| crystal | symmetry | method | volume [Å³/atom] | experiment |
|---|---|---|---|---|
| β-Ge3N4 | P63/m | rev-vdW-DF2 | 12.8 | - |
| buetschliite (K<sub>2</sub>CaC<sub>2</sub>O<sub>6</sub>) | - | PBE+D3 | 14.1 | volume 13.83 Å³/atom (diffraction) |